Simulation summary

* monoclinic antimony oxybromide (P21/m, #11): r2SCAN+D4 ΔH_f -1.11 eV atom⁻¹
* rhombohedral Sr2AsCl (R-3m, #166): r2SCAN+rVV10 ΔH_f -1.99 eV atom⁻¹
* monoclinic CsB(OH)4·2H2O (Cc, #9): r2SCAN ΔH_f -1.43 eV atom⁻¹
* cubic BaPdAl (P213, #198): PBEsol ΔH_f -0.57 eV atom⁻¹
* rhombohedral KPbCl3 (R-3, #148): r2SCAN+rVV10 ΔH_f -1.76 eV atom⁻¹
* cotunnite-type barium bromide: rev-vdW-DF2 ΔH_f -2.32 eV atom⁻¹ [expt.: formation enthalpy = -180.38 kcal/mol, or -2.6073 eV/atom (298 K)]
* tetragonal CsCaP (P4/nmm, #129): r2SCAN+rVV10 ΔH_f -1.01 eV atom⁻¹
* trigonal CsAg3S2 (P-3m1, #164): r2SCAN+rVV10 ΔH_f -0.49 eV atom⁻¹
* tetragonal NbGeSb (P4/nmm, #129): PBEsol ΔH_f -0.41 eV atom⁻¹
* trigonal KSrCl3 (P3m1, #156): HSE06 ΔH_f -2.38 eV atom⁻¹
* rhombohedral GeSbAsSe4 (R3m, #160): r2SCAN+rVV10 ΔH_f -0.17 eV atom⁻¹
* orthorhombic Sm3NbO7 (Ama2, #40): r2SCAN ΔH_f -3.58 eV atom⁻¹
* rhombohedral ordered AuGa0.5Al1.5 (R3m, #160): r2SCAN ΔH_f -0.42 eV atom⁻¹
* orthorhombic ZrFeP (Pnma, #62), no spin: r2SCAN ΔH_f -0.96 eV atom⁻¹
* Sc3AuBe3Si2 (P-6): r2SCAN ΔH_f -0.45 eV atom⁻¹
* triclinic AlSbI5 (P-1, #2): r2SCAN+D4 ΔH_f -0.52 eV atom⁻¹
* orthorhombic CsKTeSe2 (Cmc21, #36): r2SCAN ΔH_f -0.99 eV atom⁻¹
* tetragonal Ba2UO2I2F4 (I4/mmm, #139): r2SCAN ΔH_f -3.30 eV atom⁻¹
* orthorhombic TaOs (Pmma, #51): r2SCAN ΔH_f -0.29 eV atom⁻¹
* trigonal tin(IV) sulfide (P-31c, #163): r2SCAN+rVV10 ΔH_f -0.51 eV atom⁻¹ [expt.: SnS2 (P-3m1): formation enthalpy = -153.6 kJ/mol (298 K)]
* orthorhombic lithium zinc vanadate (Cmcm, #63): r2SCAN ΔH_f -2.24 eV atom⁻¹
* monoclinic Sr2GeS4 (P21/m, #11): r2SCAN+rVV10 ΔH_f -1.66 eV atom⁻¹
* orthorhombic ScFe4Si2 (Pnnm, #58): r2SCAN ΔH_f -0.39 eV atom⁻¹
* rhombohedral BiTa2S4 (R-3m, #166): PBEsol ΔH_f -0.99 eV atom⁻¹
* tetragonal CuAlP4 (P41, #76): r2SCAN ΔH_f -0.34 eV atom⁻¹
* tetragonal germanium(IV) sulfide (P42/nmc, #137): r2SCAN+rVV10 ΔH_f -0.37 eV atom⁻¹ [expt.: GeS2 (P21/c): formation enthalpy = -125 kJ/mol (at 298 K, by fluorine bomb calorimetry)]
* LuRh2Sn (I4/mmm): r2SCAN ΔH_f -0.88 eV atom⁻¹
* orthorhombic BaCaTi2O6 (Amm2, #38), no spin: r2SCAN+rVV10 ΔH_f -3.46 eV atom⁻¹
* rhombohedral lithium orthothiophosphate (R3m, #160): r2SCAN ΔH_f -1.01 eV atom⁻¹
* 2H-lead(II) iodide: rev-vdW-DF2 ΔH_f -0.63 eV atom⁻¹ [expt.: formation enthalpy = -175.5 kJ/mol (trigonal, 298 K)]
* BaNiSi (Pnma): r2SCAN+rVV10 ΔH_f -0.53 eV atom⁻¹
* rhombohedral Li2MnWO6 (R3, #146): r2SCAN+U ΔH_f -2.16 eV atom⁻¹